Within r2SCAN meta-GGA, CoPt2Pd5 (I4/mmm) (spins alternating (101) planes) (remark: doubtful: the cells may be in different spin or electronic states, so their differences needn't come from the stated change) is found to have a mean density of states in a window of roughly ±0.4 eV centred on E_F of 1.247 states/eV per atom.
Within r2SCAN meta-GGA, Sc3ZrAu2 (P4/mmm) is found to have a mean density of states in a window of roughly ±0.2 eV centred on E_F of 0.791 states/eV per atom.
sphalerite-type CdSe was studied in r2SCAN meta-GGA, where its Hill-averaged shear modulus G_H equals 15.27 GPa, its modulus of elasticity (Hill average) equals 41.73 GPa, its c11 equals 63.36 GPa, its c12 equals 46.46 GPa and its c44 equals 22.67 GPa. Experiment gives CdSe (F-43m) a Young's modulus of 53 GPa (film, on GaSb (211)B substrate, nanoindentation). Experiment gives CdSe (P63mc) a shear modulus of 15 GPa (polycrystal, 298 K).
ScRuZn₅ (#123) (using the ScRuAl₅ cell parameters) was studied in PBEsol+SOC, where its mean density of states in a window of roughly ±0.2 eV centred on E_F equals 0.679 states/eV per atom.
FeCo₄Pt₈ (#12) (under 8 GPa) was studied in HSE06 hybrid DFT, where its calculated VBM–CBM gap equals 0.00 eV.
bcc Sb was studied in r2SCAN meta-GGA, where its average volume per atom equals 26.9 Å³ per atom. Measurements on Sb (R-3m) find a volume of 30.20 Å³/atom (diffraction).
Within r2SCAN+rVV10, Fe₂Co₅ (#166) is found to have a mean density of states in a window of roughly ±0.2 eV centred on E_F of 0.743 states/eV per atom, a spin polarization P close to the Fermi level of -65.45 % and a largest atomic spin magnetic moment of 2.852 μB.
Within SG4, BeCd3Se2Te2 (Pmm2) is found to have a v_L (polycrystal) of 3.598 km s⁻¹, an isotropic aggregate V_S of 1.738 km s⁻¹ and a Debye temperature derived from elastic moduli of 191.9 K.
ScLu₅N₆ (#12) was studied in HSE06 hybrid DFT, where its calculated VBM–CBM gap equals 0.76 eV.
Within HISS, MnCoPd₂Ni₂ (#10) ([010] axis strained uniaxially by +1.5%) (remark: doubtful: it relaxed to a cell whose proportions differ from the given one's by over 8%) is found to have an average volume per atom of 13.9 Å³ per atom.
ordered NaTaSe₁.₅S₀.₅ (#156) ((0001) plane strained biaxially by -2%) was studied in GLLB-SC, where its hole effective mass (harmonic mean over directions) equals 0.506 m_0.
Co₆Ga₅Ge (#65) (FM ordering) was studied in DFT-LDA, where its net magnetization equals 0.13 μB per atom.